DFT-r2SCAN predicts that Nb$_{4}$Pt (Fmmm) (remark: without LO-TO splitting) has a highest-frequency Γ mode without LO–TO splitting of 207 cm^-1. DFT-PBEsol predicts that Cd$_{3}$Sn$_{3}$S$_{2}$Se$_{4}$ (P$\bar{3}$m1) (cell parameters taken from Pb$_{3}$Sn$_{3}$S$_{2}$Se$_{4}$) (remark: without LO-TO splitting) has a highest-frequency Γ mode without LO–TO splitting of 184 cm^-1. DFT-r2SCAN predicts that RbPSSe2 (Immm) (remark: without LO-TO splitting) has a highest-frequency Γ mode without LO–TO splitting of 519 cm^-1. SevenNet-0 (machine-learned potential) predicts that tungsten trioxide (Pbcn) (at 6 gigapascals) (remark: without LO-TO splitting) has a highest-frequency Γ mode without LO–TO splitting of 1040 cm^-1. r2SCAN+D3(BJ) gives Ga$_{2}$Sb$_{2}$Te$_{5}$Se (Cm) (remark: without LO-TO splitting) a highest-frequency Γ mode without LO–TO splitting of 254 cm^-1. optB88-vdW gives Au$_{2}$AgZn (Fm$\bar{3}$m) (at 16 gigapascals) (remark: without LO-TO splitting) a highest-frequency Γ mode without LO–TO splitting of 183 cm^-1. DFT-PBEsol predicts that Ti3AsN (P63/mmc) (remark: without LO-TO splitting) has a highest-frequency Γ mode without LO–TO splitting of 817 cm^-1. DFT-r2SCAN gives La$_{3}$RuZn$_{2}$ (P4/mmm) ((001) biaxial strain, ε = -0.8%) (remark: without LO-TO splitting) a highest-frequency Γ mode without LO–TO splitting of 129 cm^-1. PET-OMat-S (machine-learned potential) predicts that HgZn$_{3}$S$_{2}$Te$_{2}$ (R3m) (remark: without LO-TO splitting) has a highest-frequency Γ mode without LO–TO splitting of 306 cm^-1. SevenNet-0 (machine-learned potential) gives YLu$_{3}$Sb$_{2}$Se$_{2}$ (Cm) (cell parameters taken from YLu$_{3}$Sb$_{2}$Te$_{2}$) (remark: without LO-TO splitting) a highest-frequency Γ mode without LO–TO splitting of 133 cm^-1. WC gives BaNiZnF$_{6}$ (P312) (remark: without LO-TO splitting) a highest-frequency Γ mode without LO–TO splitting of 441 cm^-1. DFT (LDA) gives Tl$_{2}$SiCl$_{6}$ (Fm$\bar{3}$m) (remark: without LO-TO splitting) a highest-frequency Γ mode without LO–TO splitting of 421 cm^-1. DFT-r2SCAN gives NiPt$_{5}$Fe$_{2}$ (I4/mmm) ((001) biaxial strain, ε = -2.4%) (remark: without LO-TO splitting) a highest-frequency Γ mode without LO–TO splitting of 238 cm^-1. DFT-HSE06 gives scandium tantalate (C2/c) ((001) biaxial strain, ε = -3.6%) (remark: without LO-TO splitting) a highest-frequency Γ mode without LO–TO splitting of 869 cm^-1. DFT-r2SCAN predicts that PbAg$_{2}$Se$_{2}$ (P$\bar{3}$m1) (remark: without LO-TO splitting) has a highest-frequency Γ mode without LO–TO splitting of 162 cm^-1. DFT-r2SCAN predicts that alpha-strontium uranate (remark: without LO-TO splitting) has a highest-frequency Γ mode without LO–TO splitting of 688 cm^-1. DFT-HSE06 predicts that BaSrPdGa (R3m) (at 2 GPa) (remark: without LO-TO splitting) has a highest-frequency Γ mode without LO–TO splitting of 181 cm^-1. PET-OMat-S (machine-learned potential) predicts that Y$_{5}$Co$_{4}$Cu (P4/mmm) (cell parameters taken from Sc$_{5}$Co$_{4}$Cu) (remark: without LO-TO splitting) has a highest-frequency Γ mode without LO–TO splitting of 256 cm^-1. rVV10 gives Pd$_{3}$TeSe$_{5}$ (P3m1) (cell parameters taken from Pt$_{3}$TeSe$_{5}$) (remark: without LO-TO splitting) a highest-frequency Γ mode without LO–TO splitting of 203 cm^-1. rVV10 gives 3R-molybdenum disulfide (R3m) (uniaxially strained by -1% along [1$\bar{1}$00]) (remark: without LO-TO splitting) a highest-frequency Γ mode without LO–TO splitting of 442 cm^-1. When unstrained MoS2 (P63/mmc) is measured, the highest zone-centre phonon is 470 cm⁻¹ (300 K, infrared reflectivity). DFT-r2SCAN predicts that LaPdAs (I4$_{1}$md) (remark: without LO-TO splitting) has a highest-frequency Γ mode without LO–TO splitting of 228 cm^-1. DFT-PBEsol predicts that Mg$_{4}$NiRh (Cmmm) (-3% biaxial strain parallel to (010), zero out-of-plane strain) (remark: without LO-TO splitting) has a highest-frequency Γ mode without LO–TO splitting of 335 cm^-1. HSE12 gives CuAlSiSe4 (I-4) (remark: without LO-TO splitting) a highest-frequency Γ mode without LO–TO splitting of 434 cm^-1. DFT-PBEsol predicts that Sc$_{2}$InGaN$_{4}$ (C2/m) (remark: without LO-TO splitting) has a highest-frequency Γ mode without LO–TO splitting of 623 cm^-1.